Calculated properties

| formula | space group | observed | method | heat of formation [eV per atom] |
|---|---|---|---|---|
| Au7GeSr2 | P-4m2, no. 115 | - | r²SCAN | -0.5 |
| V4ZnSnC2 | P-6m2 | - | r²SCAN | -0.4 |
| Ge2PtRhSr | I-4m2, no. 119 | - | r²SCAN | -0.8 |
| As5MgSn4 | P3m1, no. 156 | - | r2SCAN+rVV10 | -0.1 |
| Al3FeNb2 | P6_3/mmc, no. 194 | - | r²SCAN | -0.4 |
| Dy2K3NdO6 | C2/m, no. 12 | - | r²SCAN | -3.0 |
| Zr2PdAu3Al2 | P3m1 | - | r²SCAN | -0.7 |
| Ca2Ni3P4 | P-4m2 | - | r²SCAN | -0.9 |
| Au3RuY4 | P4/mmm, no. 123 | - | r²SCAN | -0.8 |
| AsCuS | R-3m, no. 166 | AsCuS (Pnma): formation enthalpy = -64.3 kJ/mol (at 298 K, by electromotive force measurements) | r2SCAN+rVV10 | -0.1 |
| La5Sn3I | P63/mcm | - | r²SCAN | -1.0 |
| AlInNi2 | P4/mmm, no. 123 | - | r²SCAN | -0.4 |